First-principles data

Zn4AlVO8 (space group P2/m) by MACE-MPA-0 (machine-learned potential) -> cell volume per atom 11 Å3/atom
TiSnSi2O8 (space group P-4m2, No. 115) by HSE03 -> theoretical electronic band gap 5.1 eV
Sc2CH2 (space group I-4m2, No. 119) by r2SCAN -> hole eff. mass (directional harmonic avg.) 0.612 m₀
Pt3NiSi4 (space group Pm, No. 6), -2% (001) biaxial strain by PBE -> D(E) averaged from about 0.2 eV below to about 0.2 eV above E_F 0.302 states/eV per atom, E_strain 10.34 meV/atom, average in-plane normal stress (+ tensile, − compressive) -5.695 GPa
CsBe2BO3F2 (space group R32, No. 155) by GW (G0W0@PBE) -> theoretical electronic band gap 8.7 eV; vs expt.: optical gap 8.23 eV (UV absorption edge)
rhombohedral antimony (space group R-3m, No. 166), uniaxial strain ∥ [11-20]: +2%, transverse dimensions constant by PET-OMAD-S (machine-learned potential) -> lowest Γ-point phonon frequency excluding acoustic modes (imaginary reported as negative) 86.35 cm-1
MgAl2CGe (space group P3m1), at 3 GPa by r2SCAN -> cell volume per atom 15 Å3/atom
FePt5 (space group P-3m1, No. 164) by EAM (force field) -> cell volume per atom 14 Å3/atom
PbCu2O2 (space group I41/amd) by mBJ -> theoretical electronic band gap 0.8 eV; vs expt.: PbCu2O2 (C2/c): band gap 1.7 eV (powder, optical measurement)
titanium mononitride by PET-OMat-S (machine-learned potential) -> cell volume per atom 10 Å3/atom; vs expt.: volume 9.49 Å³/atom (diffraction)
AuCu3-type LaPb3 by MACE-MPA-0 (machine-learned potential) -> cell volume per atom 30 Å3/atom; vs expt.: volume 30.16 Å³/atom (diffraction)
SnGeO2 (space group P4/nmm), +2% uniaxial strain along [110] by optB88-vdW -> cell volume per atom 17 Å3/atom
BiSbTe4 (space group C2/m) by r2SCAN -> D(E) averaged from about 0.2 eV below to about 0.2 eV above E_F 0.505 states/eV per atom
HgIn (space group P-6m2, No. 187) by PBE (remark: without LO-TO splitting) -> maximum zone-center phonon frequency (no LO-TO splitting) 98 cm-1
In3Br2I (space group P-6m2, No. 187) by PBEsol -> bulk modulus 18 GPa
Na2ZnCrF7 (space group Imma) by r2SCAN -> theoretical gap between occupied and unoccupied bands at the sampled k-points (may overestimate the band gap, reported as 0 below 0.1 eV) 3.22 eV
NbWRu2O8 (space group P2/m, No. 10), -0.8% (100) biaxial strain by PBE -> unit-cell parameter a 4.880 Å, cell parameter along the b axis 2.891 Å, c lattice constant 9.561 Å, ρ 7.472 g/cc, mean distance to the closest neighbouring atom 1.990 Å, min. Nb–1NN distance 2.002 Å
PtLiSi (space group F-43m, No. 216), +2% (001) biaxial strain by PBEsol (remark: without LO-TO splitting) -> maximum zone-center phonon frequency (no LO-TO splitting) 446 cm-1
chromium monosulfide (space group P63/mmc, No. 194) by revTPSS -> magnetization M 0.0 μB/atom
BaPbHf2O6 (space group Pmm2) by PBEsol+U -> theoretical electronic band gap 3.5 eV
ordered In0.5Al0.5P (space group P-4m2, No. 115) by PBE+D3 -> electron effective mass m* 0.15 m₀
InGa3Al2N6 (space group P3m1, No. 156) by revPBE+D3(BJ) -> hole eff. mass (directional harmonic avg.) 0.598 m₀
KLaTi2O6 (space group Amm2, No. 38), +1.2% shear, axes [001] and [100] by PBE (remark: doubtful) -> hole eff. mass (directional harmonic avg.) 1.287 m₀
Pb2AlNbO6 (space group Pmm2), +1.5% biaxial strain in the (001) plane, other dimensions held by LDA -> theoretical lowest direct band-gap energy E_dir 1.225 eV
KF (space group Fm-3m) by PBE+D3(BJ) (remark: doubtful) -> hole eff. mass (directional harmonic avg.) 2.805 m₀
Cu (space group Fm-3m) by CHGNet 0.3.0 (machine-learned potential) -> isotropic shear modulus μ (Hill approximation) 31.11 GPa, polycrystalline Young's modulus (Hill) 87.99 GPa, elastic stiffness coefficient c11 188.9 GPa, elastic stiffness coefficient c12 162.0 GPa, elastic stiffness coefficient c44 53.91 GPa, ν_H 0.414; vs expt.: shear modulus 48 GPa (polycrystal, 293 K), Young's modulus 123 GPa (fcc), C11 168 GPa (single crystal, 300 K), C12 121.4 GPa (single crystal, 300 K), C44 75.7 GPa (single crystal, 298 K), Poisson's ratio 0.35 (annealed)
In3Ga2P2As3 (space group R3m, No. 160), (0001) biaxial strain, ε_∥ = +1%, ε_⊥ = 0 by PBEsol -> E_strain 2.324 meV/atom, average in-plane normal stress (+ tensile, − compressive) 1.456 GPa
Pd2GeSi (space group Pmn21) by SevenNet-l3i5 (machine-learned potential) -> bulk modulus 136 GPa
ordered InP0.5As0.5 (space group P-4m2, No. 115), uniaxial strain ∥ [001]: +4.5%, transverse dimensions constant by PBEsol -> lowest Γ-point phonon frequency excluding acoustic modes (imaginary reported as negative) 61.74 cm-1
In2Ge2O5 (space group P-3m1, No. 164) by HSE06@PBE -> theoretical lowest direct band-gap energy E_dir 1.309 eV
hcp Al (space group P63/mmc) by PBE -> elastic Debye temperature θ_D 362.6 K; vs expt.: Al (Fm-3m): Debye temperature 385 K (calorimetric, Debye fit near T = 0.3 theta)
Au3In2Sn3 (space group Pm) by PBE -> min. Sn–1NN distance 2.790 Å, first-shell Sn bond distance (max.) 3.303 Å